DFT results

At the HSE06 level, monoclinic AuPO4 (gold(III) phosphate) in C2/c, #15 shows a theoretical least direct gap of 3.56 eV.
According to r2SCAN, orthorhombic Sc6Ni2Pd in Immm, #71 has a density of 4.73 g/cm³, an energy above competing phases of 21 meV/atom, a cohesive energy of 4.59 eV/atom and a states at Fermi level of 0.90 per eV per atom.
According to r2SCAN, hexagonal Sc4SbS3 in P6_3/mmc, #194 has a density of 4.26 g/cm³, an energy above competing phases of 38 meV/atom, a cohesive energy of 5.28 eV/atom and a states at Fermi level of 0.55 per eV per atom.
At the optB86b-vdW level, tetragonal GaOF in P4_12_12, #92 shows a net magnetic moment of 0.00 μB/atom.
At the r2SCAN level, rhombohedral ScTaC2 in R-3m, #166 shows a density of 8.87 g/cm³, an energy above competing phases of -38 meV/atom, a cohesive energy of 7.63 eV/atom and a states at Fermi level of 0.12 per eV per atom.
According to r2SCAN, tetragonal Sc2IrIn8 in P4/mmm, #123 has a formation energy of -0.40 eV/atom.
According to r2SCAN+rVV10, ScPt2In in Fm-3m has a net magnetic moment of 0.00 μB/atom.
According to HSE06, PrAsTe in Pnma has a formation energy of -1.42 eV/atom.
At the r2SCAN level, TiSn2 in Fddd shows a shear modulus of 38 GPa and a Young's modulus of 96 GPa.
At the a test of r2SCAN+U's magnetic order (no splitting calculated) level, alpha-manganese molybdate in C2/m, #12 (remark: not an altermagnet) shows a mean altermagnetic splitting in HSE06 of 0.000 eV.
According to r2SCAN, IrGe in Pnma has a volume of 15.6 Å³/atom. Experimentally, it has a volume of 15.37 Å³/atom (diffraction).
According to HSE06, with r2SCAN's spin-orbit correction, cubic In3AlP4 in P-43m, #215 has a theoretical band gap in the cell of 1.99 eV. When In3AlP4 (alloy, P63mc) is measured, the band gap is 2.05 eV (nanostructure, 300 K, cathodoluminescence).
At the r2SCAN level, orthorhombic HfTaNb14 in Cmmm, #65 shows a volume of 18.2 Å³/atom.
According to the relaxation of a second structure type (r2SCAN), half-Heusler ScRhTe has a theoretical functional's gap in the ZrBeSi-type form of 0.00 eV.
According to r2SCAN, pekovite (SrSi2B2O8) has a density of 3.37 g/cm³, an energy above competing phases of -14 meV/atom and a cohesive energy of 6.56 eV/atom.
At the isotropic Eliashberg theory in r2SCAN level, orthorhombic Ti2ZnGa3 in Cmmm, #65 shows a superconducting temperature by isotropic Eliashberg theory in r2SCAN of 0.0 K.
According to derived from the RPA on the spins' coupling (on r2SCAN+U's orbitals), tetragonal BaVSi2O7 in I4/m, #87 (remark: too small to rank the orders) has a lead of the best antiparallel order over parallel spins by the RPA of 1 meV per magnetic atom.
According to r2SCAN, YNiSi3 in Cmmm (no spin) has a formation energy of -0.71 eV/atom.
According to r2SCAN, Ba2AgScO4 in P4/mmm has a theoretical band gap of 2.33 eV.
At the r2SCAN level, orthorhombic Ba2Ta2O7 in Cmcm, #63 shows a Debye mean of the sound speeds of 3.18 km/s, a highest sound speed in any direction of 6.56 km/s, a lowest sound speed in any direction of 2.16 km/s, an acoustic impedance of a polycrystal of 38.9 MRayl and a least lattice thermal conductivity at 300 K by Cahill's model of 0.91 W/(m K).
At the r2SCAN level, hexagonal Sc2NbNi9 in P6_3/mmc, #194 shows a volume of 12.2 Å³/atom.
According to r2SCAN, hexagonal Ag3Au3In (12-30) in P6_3/m, #176 has a surface energy of 0.82 J/m2.
At the r2SCAN level, UTaC2 in R-3m shows a largest atomic moment of 1.19 μB, a magnetisation of 0.00 T, a size of the spin polarisation at Fermi level of 0.00 % and a lead of parallel spins over the best other order of -22 meV per magnetic atom.
At the r2SCAN level, V6GeP in Pm-3 shows a formation energy of -0.55 eV/atom.